According to GGA-PBEsol, Ba2CdHgO4 [Pmn21] has a CBM effective mass of 0.30 mₑ.
According to GGA-PBEsol, Mo2CrN3 [Cmc21, #36] (+1.2% (001) biaxial strain) has a calculated band-gap energy of 0.00 eV.
According to GGA-PBEsol, Cr4AlPbC2 [P-6m2, #187] (using the Cr4AlGeC2 cell parameters) has a mean nearest-neighbour distance of 2.105 angstrom and a mean Pb-site bond distance (CN = 12) of 2.801 angstrom.
According to PET-OMAD-S (machine-learned potential), alpha-quartz SiO2 [P3221] has a cell volume per atom of 12.9 Å^3/atom. In the lab, SiO2 (P3221) shows a volume of 12.57 Å³/atom (diffraction).
According to PBE+U, LiCrF4 [I41/amd, #141] (remark: doubtful) has a hole effective mass m_h* harmonically averaged over directions of 1.763 mₑ.
According to PBE+D3(BJ), PbF4 [I4/mmm, #139] (at 4 GPa) (remark: doubtful) has a smallest first-neighbour distance of fluorine of 1.980 angstrom.
According to GGA-PBE, LiNbO2 [P63/mmc] (-0.5% biaxial strain in the (0001) plane) has a lattice parameter a of 2.905 angstrom, a unit cell dimension c of 10.54 angstrom, a crystallographic density D_x of 5.687 g/cm³, a mean nearest-neighbour distance of 2.128 angstrom, a smallest first-neighbour distance of lithium of 2.123 angstrom and a distance from lithium to the furthest atom in its first coordination sphere of 2.123 angstrom. In the lab, unstrained LiNbO2 (P63/mmc) shows a = 2.921, c = 10.459 Å (diffraction).
At the DFT-LDA level, α′-Ag3In (at 5 GPa) (remark: doubtful) shows a density of states within about 0.2 eV of the Fermi energy of 0.283 states/eV per atom.
At the r²SCAN level, Ta2Al3C4 [P63/mmc, #194] (at 10 GPa) shows a lattice parameter a of 3.243 angstrom, a unit cell dimension c of 21.13 angstrom, a crystallographic density D_x of 8.467 g/cm³, a mean nearest-neighbour distance of 2.025 angstrom, a smallest first-neighbour distance of tantalum of 2.185 angstrom and a distance from tantalum to the furthest atom in its first coordination sphere of 2.410 angstrom.
At the GGA-PBE level, Fe6Co5Ni [Cmmm, #65] (+1% (100) biaxial strain) shows a lattice parameter a of 5.606 angstrom, a cell parameter along the b axis of 17.13 angstrom, a unit cell dimension c of 2.892 angstrom, a crystallographic density D_x of 8.232 g/cm³, a mean nearest-neighbour distance of 2.463 angstrom and a smallest first-neighbour distance of nickel of 2.479 angstrom.
At the LAK level, ZrTiO4 [Cmmm, #65] shows a cell volume per atom of 11.9 Å^3/atom.
At the r²SCAN level, SrSeS [Cc] shows a calculated minimum direct band gap of 1.337 eV.